DFT results

1. TiGeS3Se (P3m1), on the lattice of SnGeS3Se: DFT (LDA) calculated bandgap energy 0.0 eV
2. ZnSnO2 (P4mm): HSE06@PBE calculated bandgap energy 2.2 eV
3. NiAs-type niobium monosulfide: DFT-PBEsol calculated bandgap energy 0.0 eV
4. delafossite PdCoO2, +1% biaxial strain in the (0001) plane: DFT (LDA) calculated bandgap energy 0.0 eV; vs experiment: unstrained PdCoO2 (delafossite, R-3m): band gap 0 eV (metallic, no gap)
5. 3C-aluminum nitride: DFT (LDA) calculated bandgap energy 3.2 eV; vs experiment: band gap 5.34 eV (zinc blende, indirect)
6. In2AlAs3 (Cc), +1% biaxial strain in the (010) plane: DFT-PBEsol calculated bandgap energy 0.2 eV
7. InGaO3 (R-3), -1.6% uniaxial strain along [1-100]: hybrid DFT (HSE06) calculated bandgap energy 3.1 eV; vs experiment: unstrained InGaO3 (β-Ga2O3 type, C2/m): band gap 3.3 eV (approximate)
8. KLaSn2O6 (Fm-3m): DFT-PBEsol calculated bandgap energy 1.0 eV